Q: What does r2SCAN give for 14H-SiC?
A: The net magnetic moment μ is 0.00 μB/atom.

Q: What does r2SCAN, for the best-conducting or the mean polarisation give for Co3NiSi8 (No. 221) (remark: above a zero of ε1 at 1.75 eV that is too damped to count)?
A: The lowest plasmon energy for the most conductive or the average polarisation is 21.12 eV.

Q: What does linear response in r2SCAN give for Nb4SiC2 (No. 63)?
A: The λ is 0.42.

Q: What does LDA give for rocksalt ScS (No. 225)?
A: The spin-fluctuation repulsion μ_s is 0.10.

Task: estimate the r2SCAN+rVV10 result for BaCaSn (No. 62).
Answer: mass per unit volume 4.37 g/cm3, energy above the convex hull of competing phases -58 meV/atom and cohesive energy 3.48 eV atom⁻¹

Q: What does G₀W₀@r2SCAN (with r2SCAN's spin-orbit coupling added) give for HgGa4As4S (No. 160)?
A: The theoretical minimum direct band gap (G0W0+SOC) is 1.08 eV and the theoretical G0W0+SOC direct–fundamental gap difference is 0.00 eV.

Task: estimate the the bands' velocities (r2SCAN, with PBEsol's spin-orbit correction) result for Zr3Te2 (No. 139).
Answer: plasma frequency (r2SCAN, with any SOC correction) 2.91 eV

Q: What does DD-RSH-CAM with spin-orbit coupling give for C-type Lu2Si2O7?
A: The theoretical band gap E_g is 8.57 eV.
When it is measured, the optical gap is 7.15 eV (10 K, exciton peak in synchrotron VUV luminescence excitation).

Task: estimate the r2SCAN+rVV10 result for BaTb2O4 (No. 62) (remark: 4f moments left out).
Answer: net magnetic moment μ 0.00 μB/atom

Q: What does HSE06 give for Cs2S2O6 (No. 186)?
A: The theoretical band gap E_g is 6.95 eV.

Task: estimate the r2SCAN, with independent particles result for Ca3In (P63/m).
Answer: imaginary refractive index k of the film at 365 nm 1.86 and Re(ñ) of the film at 365 nm 1.19

Task: estimate the r2SCAN result for CaMg5O6 (No. 12).
Answer: mass per unit volume 3.53 g/cm3, energy above the convex hull of competing phases 66 meV/atom and cohesive energy 5.25 eV atom⁻¹

Q: What does r2SCAN+rVV10 give for ErPdSb (F-43m)?
A: The cell volume per atom is 22.8 A^3/atom.

Task: estimate the DD-RSH-CAM result for tetragonal SiS2 (No. 122).
Answer: theoretical band gap E_g 4.91 eV

Q: What does r2SCAN0, of the electrons alone, at long wavelengths give for Na3Lu(PO4)2 (No. 58)?
A: The optical birefringence is 0.024 and the refractive index (RI) is 1.577.

Q: What does HSE06 give for NaLuS2 (No. 166)?
A: The net magnetic moment μ is 0.00 μB/atom.

Task: estimate the r2SCAN result for the (011) surface of YCu2 (No. 74).
Answer: work function φ 3.02 eV

Task: estimate the r2SCAN result for the (101) surface of Tl2SeBr4 (No. 139).
Answer: ionisation energy 5.54 eV

Q: What does r2SCAN give for Ti6ON2 (No. 58)?
A: The shear modulus is 116 GPa and the Young's modulus (Y) is 294 GPa.

Q: What does r2SCAN give for perovskite PbRuO3 (No. 62)?
A: The formation enthalpy is -1.13 eV atom⁻¹.

Q: What does strained cells' stresses (r2SCAN) give for MgSiAsP (No. 24)?
A: The longitudinal modulus used as AMSET input is 120 GPa.

Task: estimate the Meep, on r2SCAN result for MnIrO4 (No. 65).
Answer: ER of the wire-grid polarizer (WGP) at 365 nm 12.8 dB and TM transmittance of the wire-grid polarizer at 365 nm 62 %

Task: estimate the HSE06 result for Mg2PN3 (No. 36).
Answer: maximum directional lattice thermal conductivity κ_lat at T = 300 K (BTE with HSE06 force constants) 32.97 W/m-K

Q: What does PBEsol give for ErZn2 (Imma)?
A: The formation enthalpy is -0.40 eV atom⁻¹.